- (20-3) Zr5O2N5 surface [C2/m, monoclinic]: DFT (r2SCAN) work function 4.03 eV
- (10-1) Na8GaAl4HSi6BO26F surface [P1, triclinic]: DFT (r2SCAN) surface energy 1.13 J/m2
- (001) La2Rh2In surface [P4/mbm, tetragonal]: DFT (r2SCAN) adsorption energy of whole CH4 in r2SCAN -0.15 eV
- TiTcSi [P-62m, hexagonal]: DFT-LDA bulk modulus 231 GPa
- Ba3Fe2O8 [C2/m, monoclinic]: r²SCAN+U density 5.33 g/cm³, energy above competing phases 106 meV/atom
- Mg4SbTe2I [I-42m]: derived from HSE06, and from the study of doping limits (r²SCAN+rVV10, against HSE06's band edges) span between the two doping limits 0.50 eV
- PbO [Aem2, orthorhombic]: r²SCAN+rVV10 volume 18.7 Å³/atom; vs experiment: PbO (P4/nmm): volume 19.83 Å³/atom (295 K, diffraction)
- ScRhTe [F-43m, cubic]: r²SCAN+rVV10 energy of formation -1.20 eV/atom
- NaHgAs7O18 [R3m], (11-20) surface: r²SCAN+rVV10 surface energy 1.12 J/m2
- CsNb4O10 [P-1, triclinic]: DFT (r2SCAN) energy of formation -2.82 eV/atom
- W3TeS5 [Cm, monoclinic]: r²SCAN+rVV10 energy of formation -0.76 eV/atom
- La3Bi5O8I8 [Cmm2, orthorhombic]: a fit to the RPA's screening (on r²SCAN's bands) inverse range of the screening 1.24 Å⁻¹
- KTa6Ni30Cu6Te6 [Cmmm, orthorhombic]: r²SCAN+rVV10 energy of formation -0.25 eV/atom
- Mg2Pt4Si [P4/mmm, tetragonal], neutral V(Mg), Mg-rich: DFT (r2SCAN) defect formation energy 1.95 eV
- Ca2AsI [R-3m, rhombohedral]: DFT (r2SCAN) shear modulus 22 GPa, Young's modulus 53 GPa
- CsPd2Te3 [R-3m], elements: metals: r²SCAN+rVV10 energy of the cheapest swap of two unlike atoms 2.55 eV